Simulation summary

r2SCAN run on Ti3O5 (C2/m) finished: cell volume per atom = 10.8 Å³/atom [experimental value: volume = 10.93 Å³/atom (diffraction)]